{"formula": "magnesium sulfide MgS2", "sg": "Pa-3", "case": "-1% biaxial strain in the (001) plane", "xc": "r²SCAN", "V/N [Å^3/atom]": 18.6}
{"formula": "GePb2Si2C4Sn", "sg": "P1", "case": "+1% uniaxial strain along [001], other dimensions held", "xc": "r²SCAN", "strain energy Es [meV per atom]": 1.269, "tension-positive uniaxial stress [GPa]": 2.481}
{"formula": "aluminum scandium oxide AlScO3", "sg": "P21/m", "measured": "AlScO3 (orthorhombic perovskite, Pnma): bulk modulus 218 GPa (298 K)", "xc": "PET-OMat-S (machine-learned potential)", "bulk modulus B0 [GPa]": 123}
{"formula": "magnesium hafnium carbide MgHf2C", "sg": "P63/mmc", "xc": "PET-MAD-S 1.6 (machine-learned potential)", "elastic modulus C44 [GPa]": 37.49, "Poisson's ratio νH in the Hill approximation": 0.224}
{"formula": "calcium lead bismuth oxide Ca2Pb3Bi2O2", "sg": "P-4m2", "xc": "r²SCAN", "DOS near EF (about ±0.2 eV) [states/eV per atom]": 0.042}
{"formula": "CaCu2Ga3", "sg": "P6/mmm", "xc": "PBEsol+D3(BJ)", "DOS near EF (about ±0.2 eV) [states/eV per atom]": 0.262}
{"formula": "Al4Se4BrClI2", "sg": "P1", "case": "on the lattice of Al4Te4BrClI2", "xc": "r2SCAN+D3(BJ)", "min. optical phonon freq. at Γ (imag. as negative) [cm⁻¹]": 23.32}
{"formula": "Sr-Cd-Ag compound SrCdAg5", "sg": "I-4m2", "xc": "PET-OMat-S (machine-learned potential)", "bulk modulus B0 [GPa]": 59}
{"formula": "hafnium nickel aluminum antimonide Hf2Ni2AlSb", "sg": "I-42d", "xc": "HSE", "cell length a [angstrom]": 5.980, "cell length c [angstrom]": 11.97, "mass density [g/cm^3]": 9.673, "mean NN distance [angstrom]": 2.555, "Al–neighbour distance averaged over the 4 closest atoms [angstrom]": 2.583}
{"formula": "In2GaAlP3Sb", "sg": "Cm", "case": "+2% biaxial strain in the (001) plane, other dimensions held", "xc": "HSE", "mean NN distance [angstrom]": 2.508, "minimum first-shell distance around Al [angstrom]": 2.442, "distance from Al to its farthest first-shell neighbor [angstrom]": 2.640}
{"formula": "TiPtS2Se2", "sg": "P-3m1", "case": "at 6 GPa", "xc": "r2SCAN+D3(BJ)", "DOS near EF (about ±0.2 eV) [states/eV per atom]": 0.204}
{"formula": "FrLuO2", "sg": "P63/mmc", "xc": "r2SCAN+D3(BJ)-ATM", "remark": "without LO-TO splitting", "top zone-centre optical mode [cm⁻¹]": 476}
{"formula": "BaSiS3", "sg": "C2/m", "xc": "HSE", "E_f [eV/atom]": -1.47}
{"formula": "titanium silicide Ti3Si", "sg": "Pm-3n", "xc": "LDA", "calculated bandgap energy [eV]": 0.00}
{"formula": "Ti-Al-Cu compound Ti2AlCu", "sg": "P4/mmm", "xc": "EAM (force field)", "remark": "doubtful: it relaxed to a cell whose proportions differ from the given one's by over 8%", "G_Hill [GPa]": 36.79, "E_VRH [GPa]": 98.61, "elastic modulus C11 [GPa]": 135.1, "elastic modulus C12 [GPa]": 90.16, "elastic modulus C13 [GPa]": 90.29, "elastic modulus C33 [GPa]": 117.0}
{"formula": "magnesium sulfide MgS", "sg": "Pmmn", "measured": "MgS (Fm-3m): volume 17.61 Å³/atom (diffraction)", "xc": "r²SCAN", "V/N [Å^3/atom]": 24.4}
{"formula": "Mg3STe2", "sg": "P-3m1", "case": "-1% biaxial strain in the (10-10) plane", "xc": "r²SCAN", "min. optical phonon freq. at Γ (imag. as negative) [cm⁻¹]": 68.34}
{"formula": "Ti-Ag compound TiAg2", "sg": "Cmmm", "xc": "PET-OMat-S (machine-learned potential)", "E_f [eV/atom]": 0.12}
{"formula": "CdSe", "sg": "P42/mnm", "measured": "CdSe (hexagonal, P63mc): density 5.67 g/cm³", "xc": "HSE", "cell length a [angstrom]": 7.476, "cell length c [angstrom]": 4.366, "mass density [g/cm^3]": 5.210, "mean NN distance [angstrom]": 2.635, "Cd–neighbour distance averaged over the 4 closest atoms [angstrom]": 2.665}
{"formula": "Zr-Ag-In compound ZrAgIn2", "sg": "P4/mmm", "xc": "GGA-PBEsol", "Debye temperature from elastic constants [K]": 292.4}
{"formula": "Sc2AuCu", "sg": "Fm-3m", "xc": "r²SCAN", "DOS near EF (about ±0.2 eV) [states/eV per atom]": 0.616, "Fermi-surface average of vF [10⁵ m/s]": 4.833, "orientationally averaged unscreened plasma frequency [eV]": 4.800, "direction-averaged ρλ [10⁻¹⁶ Ω m²]": 11.40}
{"formula": "magnesium tin selenide MgSnSe2", "sg": "P-3m1", "xc": "HSE", "calculated bandgap energy [eV]": 0.66}
{"formula": "W2IrRh", "sg": "Pmm2", "xc": "PBEsol+DMFT", "calculated bandgap energy [eV]": 0.00}
{"formula": "La-Ti-Ga compound LaTi2Ga2", "sg": "I4/mmm", "xc": "PET-OMat-S (machine-learned potential)", "V/N [Å^3/atom]": 21.4}